Calculations on CrNiMg30O32 in P4/mmm, tetragonal with r2SCAN+U yield a bulk modulus of 166 GPa.
With r2SCAN meta-GGA, we obtain for WSnO4 in P213, cubic a bulk modulus of 19 GPa. As measured, WSnO4 (P213) has a bulk modulus of 22.9 GPa (powder, synchrotron XRD in a diamond-anvil cell).
Calculations on Ag2TiS3 in P31m with r2SCAN+rVV10 yield a bulk modulus of 79 GPa.
Calculations on Ta16TiZr3N24 in P312, trigonal with r2SCAN meta-GGA yield a bulk modulus of 294 GPa.
Calculations on Fe2WO5 in Cc with r2SCAN+U yield a bulk modulus of 138 GPa.
With r2SCAN+rVV10, we obtain for ZrPb2Tl2Te5 in P41, tetragonal a bulk modulus of 34 GPa.
With r2SCAN meta-GGA, we obtain for Pd5HgS in P4/mmm a bulk modulus of 154 GPa.
Calculations on ScYPo2 in P-3m1, trigonal with r2SCAN meta-GGA yield a bulk modulus of 54 GPa.
Calculations on CaSiTeO6 in P21/c, monoclinic with r2SCAN meta-GGA yield a bulk modulus of 92 GPa.
Calculations on Cd2Te3Br4 in P-3m1, trigonal with r2SCAN+D4 yield a bulk modulus of 19 GPa.
With r2SCAN meta-GGA, we obtain for beta-ZrNBr a bulk modulus of 37 GPa.
Calculations on MgW6O12 in R3 with DFT (PBEsol) yield a bulk modulus of 122 GPa.
With r2SCAN+U, we obtain for CrCoB2O6 in C2/c, monoclinic a bulk modulus of 270 GPa.
With r2SCAN+U, we obtain for Ni4SiO7 in P63, hexagonal a bulk modulus of 164 GPa.
With r2SCAN meta-GGA, we obtain for Ga2SrP2 in P2/m, monoclinic a bulk modulus of 64 GPa.
With r2SCAN meta-GGA, we obtain for Li4SiB2 in P-6m2 a bulk modulus of 33 GPa.
With r2SCAN+rVV10, we obtain for SnNa4P6O18 in P1, triclinic a bulk modulus of 48 GPa.
Calculations on Cu2Pd3O5 in Cccm with r2SCAN+U yield a bulk modulus of 175 GPa.
Calculations on LuWB4 in Pbam with r2SCAN meta-GGA yield a bulk modulus of 236 GPa.
Calculations on Al2GaSc in P4/mmm, tetragonal with r2SCAN meta-GGA yield a bulk modulus of 92 GPa.
With r2SCAN meta-GGA, we obtain for Cd3Au2 in Cmcm, orthorhombic a bulk modulus of 92 GPa.
Calculations on TiZr3O8 in P21, monoclinic with r2SCAN+rVV10 yield a bulk modulus of 131 GPa.
Calculations on CaMgPdSn in F-43m with r2SCAN+rVV10 yield a bulk modulus of 69 GPa.
With r2SCAN meta-GGA, we obtain for Sr2Fe2O5 in Pbam a bulk modulus of 122 GPa.